Calculated properties

compound  symmetry  system  theory  remark  index of refraction  birefringence Δn  measured
natisite-type Li2TiGeO5  -  -  HSE06  of the electrons alone, at long wavelengths  1.81  0.0611  -
KDP-type NH6AsO4  -  -  BLYP  of the electrons alone, at long wavelengths  1.57  0.0870  refractive index 1.58 (single crystal, at 550 nm, in the basal plane)
chalcopyrite ZnSiAs2  -  on the r2SCAN structure  GGA-PBEsol  on the structure from r²SCAN, of the electrons alone, at long wavelengths  3.61  0.0449  refractive index 3.19 (chalcopyrite, at 10600 nm)
α-Na3AlF6  -  -  r²SCAN  of the electrons alone, at long wavelengths  1.35  0.00157  refractive index 1.3389 (cryolite, monoclinic, at 589 nm), size of the birefringence 0.001 (cryolite, single crystal, at 589 nm)
X2 phase Y2SiO5  -  on the r2SCAN structure  HSE06  on the structure from r²SCAN, of the electrons alone, at long wavelengths  1.78  0.0233  refractive index 1.785 (single crystal, at 633 nm, printed as n_xy)
hexagonal ZnS  -  -  r²SCAN  of the electrons alone, at long wavelengths  2.30  0.0305  ZnS (phase not stated): refractive index 2.356 (298 K); ZnS (wurtzite, P63mc): size of the birefringence 0.02
tetragonal BaO2  I4/mmm  on the r2SCAN+rVV10 structure  r²SCAN  of the electrons alone, at long wavelengths  1.84  0.0768  refractive index 1.85 (at 589 nm, greatest principal value)
paraelectric SbSI  Pnma  -  GGA-PBEsol  of the electrons alone, at long wavelengths  3.32  0.887  SbSI (phase not stated): refractive index 3.2 (middle principal value)
rock-salt KI  -  -  HSE06  of the electrons alone, at long wavelengths  1.63  0.000  refractive index 1.6731 (at 546 nm, 293 K)
β-Ga2O3  -  -  RPBE  of the electrons alone, at long wavelengths  2.06  0.0340  refractive index 1.84 (single crystal, at 980 nm, lower of two values)
perovskite PrScO3  -  -  HSE06  of the electrons alone, at long wavelengths  2.07  0.0470  PrScO3 (Pnma): refractive index 2.15 (film, at 400 nm, ellipsometry)
CaNb2O6  Pbcn  on the r2SCAN structure  r²SCAN with independent particles and HSE06's gap, at 589 nm  -  2.15  0.0763  refractive index 2.19 (along c, immersion in S-Se melts)
B1 KCl  -  -  r²SCAN0  of the electrons alone, at long wavelengths  1.48  0.000  refractive index 1.49 (at 1064 nm)
rutile MnF2  P42/mnm  -  BLYP  of the electrons alone, at long wavelengths  1.69  0.0119  refractive index 1.476 (rutile, single crystal), size of the birefringence 0.029 (at 632 nm)
B1 AgCl  -  on the r2SCAN+rVV10 structure  r²SCAN  of the electrons alone, at long wavelengths  2.14  0.000  refractive index 2.0638 (at 600 nm, 297.05 K)
frankdicksonite (BaF2)  -  -  r²SCAN  of the electrons alone, at long wavelengths  1.51  0.000  refractive index 1.48 (average index)